First-principles data

| compound | symmetry | system | functional | result | measured |
|---|---|---|---|---|---|
| Ba3Ga2O6 (barium gallium oxide) | I4/mmm | P = 10 GPa | hybrid DFT (HSE06) | calculated minimum direct band gap 3.220 eV | - |
| C18H12N2O2 | C2 | P = 6 GPa | HSE06+D3(BJ) | calculated minimum direct band gap 3.463 eV | - |
| rock-salt SrS | Fm-3m | - | hybrid DFT (HSE06) | calculated minimum direct band gap 3.998 eV | smallest direct gap 4.83 eV (NaCl type, single crystal, 2 K, direct gap at X point) |
| SnSSe | Ima2 | - | MGGAC | calculated minimum direct band gap 2.845 eV | - |
| Cd3HgSe4 (cadmium mercury selenide) | Pmm2 | - | mBJ | calculated minimum direct band gap 1.330 eV | - |
| C2H7N3O2 | P-1 | -1.2% (010) biaxial strain | B3LYP | calculated minimum direct band gap 5.492 eV | - |
| GeBiSbSe4 | - | nanosheet | GW (G0W0@r²SCAN) | calculated minimum direct band gap 0.935 eV | - |
| C8H8N2Se2 | C2/c | P = 3 GPa | HSE06+D3 | calculated minimum direct band gap 1.878 eV | - |
| NaBaPbNbO6 | F-43m | - | DD-RSH-CAM | calculated minimum direct band gap 4.103 eV | - |
| TlSr2BiO5 (thallium strontium bismuth oxide) | Immm | - | DD-RSH-CAM | calculated minimum direct band gap 4.094 eV | - |
| Cd7STe6 | I-4m2 | at the lattice parameters of Hg7STe6 | hybrid DFT (HSE06) | calculated minimum direct band gap 1.427 eV | - |
| C10H12N2 | P21/c | P = 0.5 GPa | HSE06+D3(BJ) | calculated minimum direct band gap 4.987 eV; directionally averaged hole effective mass (harmonic mean) 1.839 m_0 | - |
| Ag2HgSiS3Te | Cm | +2% (010) biaxial strain | rMS-RPBEl | calculated minimum direct band gap 0.587 eV | - |
| KBaP (potassium barium phosphide) | F-43m | - | DFT (PBEsol) | calculated minimum direct band gap 1.286 eV | - |
| Ta2O5 (tantalum oxide) | C2/m | +4.5% shear, axes [001] and [010] | hybrid DFT (HSE06) | calculated minimum direct band gap 4.834 eV; median of the optical transition energies 9.630 eV; strain energy 2.672 meV per atom; tangential stress 1.062 GPa | unstrained Ta2O5 (Amm2): band gap 4.0 eV (powder, diffuse reflectance) |
| Cl | C2/m | - | DD-RSH-CAM | calculated minimum direct band gap 6.379 eV | - |
| BiSbO2Se | Cmmm | -0.75% (001) biaxial strain | hybrid DFT (HSE06) | calculated minimum direct band gap 1.678 eV | - |
| anosovite-type Ta3N5 | - | -0.5% (100) biaxial strain | hybrid DFT (HSE06) | calculated minimum direct band gap 2.425 eV | - |
| 2H-MoTe2 | P63/mmc | +4.5% shear, axes [1-100] and [0001] | LDA+SOC | calculated minimum direct band gap 0.901 eV | unstrained MoTe2 (P63/mmc): smallest direct gap 1.06 eV (spectroscopic ellipsometry) |
| K3SbO4 | P-43n | -1.5% (001) biaxial strain | TPSSh | calculated minimum direct band gap 4.122 eV | - |
| CdZn4O5 (cadmium zinc oxide) | I4/mmm | - | MS0 | calculated minimum direct band gap 1.942 eV | - |
| HfPt2S2Se4 | P3m1 | at 1.5 GPa | DFT (r2SCAN) | calculated minimum direct band gap 1.037 eV | - |
| Ga4TeSe3 | Cm | - | HSE06+D3(BJ) | calculated minimum direct band gap 1.540 eV | - |
| Al4NP2As | Pmm2 | - | DFT (r2SCAN) | calculated minimum direct band gap 1.218 eV | - |
| CaTiF6 (calcium titanium fluoride) | Fm-3m | - | DFT (PBEsol) | calculated minimum direct band gap 4.822 eV | - |
| CaBi2SiO6 | R3 | - | DFT-LDA | calculated minimum direct band gap 2.576 eV | - |
| Be2HgZnTeSe3 | Cm | +1.6% (001) biaxial strain | GLLB-SC | calculated minimum direct band gap 1.213 eV | - |
| Mn2GeSe4 | I-42m | - | DD-r²SCANH | calculated minimum direct band gap 2.227 eV; maximum spin magnetic moment on a single atom 4.278 μB | - |
| ScOF | Pmmn | - | DFT-LDA | calculated minimum direct band gap 4.527 eV | - |
| Se | C2221 | +1% uniaxial strain along [100] | HSE06+D3(BJ) | calculated minimum direct band gap 2.107 eV | unstrained Se (P3221): smallest direct gap 1.95 eV (at an unstated temperature) |
| NaAlSiO4 | I-4 | - | HSEsol | calculated minimum direct band gap 6.725 eV | - |
| ZnAl2O4 spinel | - | uniaxial [110] strain of +1% | DFT (PBEsol) | calculated minimum direct band gap 3.896 eV | - |